Simulation summary

## Na2TaNbO6 (R3)
DFT (PBEsol) results
calculated minimum direct band gap: 2.602 eV

## Co3Pt3Cu6B5 (P-62m)
DFT (PBE) results
unit-cell edge length a: 8.338 angstrom
lattice constant c: 3.024 angstrom

## Mg5ZnO6 (C2/m)
DFT (PBEsol) results
hole effective mass (harmonic mean over directions): 1.676 m0

## C2SiTi (P3m1, No. 156), P3m1 configuration, 38% heteroatomic pairs
revPBE results
effective mass of electrons: 1.06 m0

## Zr2NbN3 (P-3m1), +2.4% biaxial strain in the (11-20) plane
PET-OMAD-S (machine-learned potential) results
E_strain: 17.74 meV/atom
average of the two in-plane principal stresses (tension taken as positive): 10.10 GPa

## HfSnO4 (P4/mmm), on the lattice of HfTiO4
DFT (PBEsol) results
calculated E_g: 0.95 eV

## Mn3Ni2Pd2 (R3m, No. 160)
MACE-MPA-0 (machine-learned potential) results
remark: not the ground state
V/N: 12.9 Å^3/atom

## tin(IV) nitride (Sn3N4) (I-43d, No. 220)
revPBE+D3(BJ) results
ΔH_f: 0.16 eV/atom

## Ca2LuO6V (P2_1/c, No. 14)
PBE+U results
ΔH_f: -3.26 eV/atom

## KSe2V (C2/c, No. 15)
DFT (PBEsol) results
average DOS within approximately ±0.2 eV of the Fermi level: 0.650 states/eV per atom

## half-Heusler BiCuMg (F-43m, No. 216), ε_biax = +2.25% in the (110) plane, all other strains zero
PET-OMAD-S (machine-learned potential) results
remark: without LO-TO splitting
ω_max(Γ): 179 1/cm

## gold dioxide (AuO2) (Fd-3m, No. 227)
DFT (PBEsol) results
remark: doubtful
average DOS within approximately ±0.4 eV of the Fermi level: 0.901 states/eV per atom

## KIn2CP (P4mm)
DFT (r2SCAN) results
unit-cell edge length a: 4.305 angstrom
lattice constant c: 6.899 angstrom
density: 4.049 g/cm³
mean NN distance: 2.499 angstrom

## CSi3 (P3m1, No. 156)
DFT (PBEsol) results
V/N: 14.4 Å^3/atom

## O4TiW (Cmmm, No. 65)
PET-OMat-S (machine-learned potential) results
remark: doubtful: it relaxed to a cell whose proportions differ from the given one's by over 8%; without LO-TO splitting
ω_max(Γ): 739 1/cm

## monoclinic indium monoselenide (C2/m, No. 12)
PBE+D3(BJ) results
V/N: 25.9 Å^3/atom

## Fe2LaO6Sb (R3, No. 146)
DFT (PBE) results
ΔH_f: -1.78 eV/atom

## GeNiPdSi (Pmn2_1, No. 31), shear strain of +2.25% between the [100] and [010] directions
DFT (PBE) results
average DOS within approximately ±0.2 eV of the Fermi level: 0.280 states/eV per atom
E_strain: 1.868 meV/atom
tangential stress: 1.857 GPa

## fluorite-type CoSi2 (Fm-3m), +2.4% biaxial strain in the (001) plane
DFT (r2SCAN) results
V/N: 12.8 Å^3/atom
observed: unstrained CoSi2 (Fm-3m): volume 12.87 Å³/atom (diffraction)

## ordered GaP0.6As0.4 (Imm2, No. 44)
DFT (r2SCAN) results
hole effective mass (harmonic mean over directions): 0.195 m0

## Ag3PS3 (R3c, No. 161)
DFT (PBEsol) results
ΔH_f: -0.10 eV/atom

## LuO7ScSi2 (C2/c, No. 15)
mBJ results
calculated minimum direct band gap: 5.511 eV

## Cr2VAs2I2 (C2/m), +0.8% uniaxial strain along [001]
DFT (PBEsol) results
V/N: 22.5 Å^3/atom

## SiGeP2O (P21), +0.5% biaxial strain in the (010) plane
DFT (r2SCAN) results
hole effective mass (harmonic mean over directions): 0.793 m0
E_strain: 0.263 meV/atom
average of the two in-plane principal stresses (tension taken as positive): 0.598 GPa

## rhombohedral germanium monoselenide (R3m, No. 160), +2% biaxial strain parallel to (0001)
GW (G₀W₀@PBE) results
remark: doubtful: the gap is so narrow that the bands may be crossed or inverted
calculated minimum direct band gap: 0.131 eV
observed: unstrained GeSe (orthorhombic layered, Pnma): smallest direct gap 1.21 eV (300 K, photoreflectance)

## c-zirconium dioxide, 8 GPa
DFT (PBEsol) results
lowest q = 0 optical phonon frequency ν_opt (minus sign if imaginary): 278.6 1/cm

## Al4N2PSb (P3m1, No. 156)
DFT (PBE) results
density: 3.659 g/cm³
mean NN distance: 2.141 angstrom
unit-cell edge length a: 3.224 angstrom
lattice constant c: 14.55 angstrom
avg. NN distance at the N site (4 neighbors): 1.940 angstrom

## AuCuNiZn (F-43m, No. 216), at the lattice parameters of PdNiAuZn
DFT (PBEsol) results
mean NN distance: 2.611 angstrom
avg. NN distance at the Cu site (8 neighbors): 2.611 angstrom

## lanthanum trifluoride (LaF3) (Pnma, No. 62), uniaxial strain ∥ [100]: +1%, transverse dimensions constant
PET-OMat-S (machine-learned potential) results
remark: without LO-TO splitting
ω_max(Γ): 428 1/cm

## F7InMnSr (C2/c, No. 15)
PBE+U results
unit-cell edge length a: 9.720 angstrom
unit-cell parameter b: 9.733 angstrom
lattice constant c: 7.689 angstrom
cell angle beta (conventional cell): 127.8 deg

## MnIrGa2 (P4/mmm)
DFT (PBEsol) results
total magnetic moment per atom: 0.57 μB per atom

## Al2BLuO6 (R32, No. 155)
DFT (PBEsol) results
remark: doubtful
hole effective mass (harmonic mean over directions): 1.886 m0